- tetragonal ordered GaP0.5Sb0.5 [P-4m2, tetragonal]: SevenNet-l3i5 (machine-learned potential) average volume per atom 24.9 Å³/atom
- trigonal Ge6S5Se [P-3m1, trigonal]: DFT (r2SCAN) (remark: doubtful: it includes the strain energy of another functional's geometry) formation energy per atom -0.16 eV per atom
- monoclinic ordered In0.25Ga0.25Al0.5P [Cm, monoclinic]: PBE+D3(BJ) calculated minimum direct band gap 1.587 eV
- CuAu-ordered InGaP2 [P-4m2]: DFT (LDA) (remark: without LO-TO splitting) highest Γ-point phonon frequency 347 cm^-1; vs lab value: InGaP2 (alloy, F-43m): highest zone-centre phonon = 372 cm⁻¹ (infrared transmission)
- tetragonal lithium tin hydride LiSnH3 [P4mm, tetragonal]: DFT-PBEsol formation energy per atom 0.18 eV per atom
- WO3 [P-421m]: DFT-PBE average volume per atom 14.3 Å³/atom; vs lab value: WO3 (P21/c): volume = 13.24 Å³/atom (diffraction)
- rhombohedral LiCuPO4 [R-3, rhombohedral]: PET-OMat-S (machine-learned potential) (remark: not the ground state; without LO-TO splitting) highest Γ-point phonon frequency 1147 cm^-1
- monoclinic Ti3NbNi2Al6 intermetallic [P2/m, monoclinic]: DFT-PBE average volume per atom 15.0 Å³/atom